NaYZr2O6 (space group Amm2), at 1.5 GPa
functional: r2SCAN+D3(BJ)
computed energy gap: 4.08 eV

I-AuBr, +1.5% biaxial strain in the (001) plane
functional: PBE+D3(BJ)
directionally averaged hole effective mass (harmonic mean): 0.447 mₑ
energy relative to the unstrained structure: 0.703 meV/atom
mean in-plane stress (negative in compression): 0.304 GPa

SnGe (space group R-3m, rhombohedral)
functional: GFN1-xTB (tight binding)
atomic volume: 28.6 A^3/atom

AgHTa2O6 (space group R3)
functional: vdW-DF
remark: doubtful: it includes the strain energy of another functional's geometry
formation enthalpy: -2.09 eV/atom

CsHgSe (space group Cmcm)
functional: TPSS
atomic volume: 39.2 A^3/atom

In4PAs3 (space group Fmm2, orthorhombic)
functional: optB88-vdW
remark: doubtful: it includes the strain energy of another functional's geometry
energy relative to the Pmm2 ordering: -0.512 meV/atom

GeTiO4 (space group Cmmm, orthorhombic)
functional: PBEsol
remark: without LO-TO splitting
maximum zone-center phonon frequency (no LO-TO splitting): 799 cm-1

CaPt5 (space group P6/mmm, hexagonal), +2% biaxial strain in the (11-20) plane, other dimensions held
functional: r2SCAN
D(E) averaged from about 0.2 eV below to about 0.2 eV above EF: 0.581 states/eV per atom

BaTi2HfO6 (space group R32, rhombohedral)
functional: SevenNet-0 (machine-learned potential)
lowest optical phonon frequency at Γ (imaginary shown as negative): -188.3 cm-1

GaAl4Sb5 (space group I-4, tetragonal)
functional: PBE
average electron effective mass: 0.06 mₑ

Y2GeMoS8 (space group I-4m2), -2% biaxial strain in the (001) plane
functional: PET-OMat-S (machine-learned potential)
energy relative to the unstrained structure: 5.342 meV/atom
mean in-plane stress (negative in compression): -1.801 GPa

Fe2CoPdNi4 (space group Pmmm, orthorhombic), -1.5% uniaxial strain along [010]
functional: PET-OMat-S (machine-learned potential)
energy relative to the unstrained structure: 1.240 meV/atom
uniaxial tensile stress (negative in compression): -2.257 GPa

As2Sb2STe5, sheet
functional: optB88-vdW
remark: doubtful
E_vac − E_VBM: 5.48 eV

CrMoCN (space group P3m1, trigonal)
functional: PBEsol
lattice parameter a: 2.973 Å
length of lattice vector c: 5.690 Å
mass per unit volume: 6.631 g cm⁻³
average nearest-neighbor distance ⟨dNN⟩: 1.869 Å
smallest first-neighbour distance of chromium: 1.810 Å
longest Cr bond length in the first coordination shell: 1.887 Å

Mo4S3Te5 (space group Pm), +1.5% biaxial strain in the (001) plane
functional: PBE+D3(BJ)
longest Mo bond length in the first coordination shell: 2.735 Å
perpendicular strain ε⊥ along the (001) normal: -0.698 %

TaNbN2 (space group P-3m1, trigonal), +1.5% shear strain between [1-100] and [0001]
functional: PBE
D(E) averaged from about 0.2 eV below to about 0.2 eV above EF: 0.203 states/eV per atom

CsCl-type LiAu (space group Pm-3m, cubic)
functional: r2SCAN+rVV10
atomic volume: 14.6 A^3/atom

MgAl2As2 (space group R-3m, rhombohedral)
functional: PET-MAD-S 1.6 (machine-learned potential)
elastic tensor component C44: 27.77 GPa

Y2C3 (space group I-43d)
functional: r2SCAN
mass per unit volume: 5.071 g cm⁻³
average nearest-neighbor distance ⟨dNN⟩: 1.803 Å
lattice parameter a: 8.244 Å
mean distance d_avg of the 9 nearest atoms from the Y site: 2.653 Å
measured: density 5.09 g/cm³ (Pu2C3 type, X-ray density; prepared at 70 kbar, 1300 C, X-ray diffraction), a = 8.214 Å (Pu2C3 type, cubic)

ScInGa2O6 (space group P-3m1)
functional: r2SCAN
average electron effective mass: 0.32 mₑ

Li2CuCl3 (space group P-3m1), at 3 GPa
functional: PBEsol0
computed energy gap: 5.44 eV

normal spinel MgGa2O4, -3% biaxial strain in the (001) plane
functional: PBEsol
remark: without LO-TO splitting
maximum zone-center phonon frequency (no LO-TO splitting): 699 cm-1
measured: unstrained MgGa2O4 (alloy, Fd-3m): highest zone-centre phonon 744 cm⁻¹ (Raman)

NbVO4 (space group Cmmm, orthorhombic), +1.5% uniaxial strain along [001]
functional: MACE-MPA-0 (machine-learned potential)
atomic volume: 11.7 A^3/atom

HS (space group F-43m)
functional: r2SCAN
D(E) averaged from about 0.2 eV below to about 0.2 eV above EF: 0.494 states/eV per atom
mean Fermi velocity ⟨vF⟩: 6.844 10⁵ m/s

B1 PbTe, -1% biaxial strain in the (001) plane
functional: LDA
energy relative to the unstrained structure: 2.990 meV/atom
mean in-plane stress (negative in compression): -1.530 GPa

Cd2STe (space group P-4m2)
functional: PET-OMat-S (machine-learned potential)
elastic tensor component C44: 19.95 GPa
Poisson's ratio (Hill): 0.344
longitudinal wave speed cL in a polycrystal: 3.490 km/s
transverse elastic wave velocity in the polycrystal: 1.704 km/s
Debye temperature ΘD from the average sound velocity: 181.4 K

NdCoSi4 (space group Cmmm, orthorhombic)
functional: PBE
atomic volume: 17.8 A^3/atom

CrBr3, sheet, +0.5% biaxial strain in its plane
functional: optB86b-vdW
largest local spin magnetic moment μ_spin: 2.964 μ_B
energy relative to the unstrained structure: 0.066 meV/atom
avg. in-plane σ2D (tension > 0): 0.215 N/m

Cu2ZnZrS4 (space group I-4)
functional: revPBE
computed direct band gap: 1.399 eV

Ba2CdGeO5 (space group Pmm2)
functional: PBE
formation enthalpy: -1.83 eV/atom

Mo2S3Se, sheet, +1.5% uniaxial strain along a shortest lattice vector
functional: r2SCAN
remark: doubtful
electron affinity χ: 4.18 eV

YAl3N4 (space group P3m1, trigonal)
functional: PBE
formation enthalpy: -1.26 eV/atom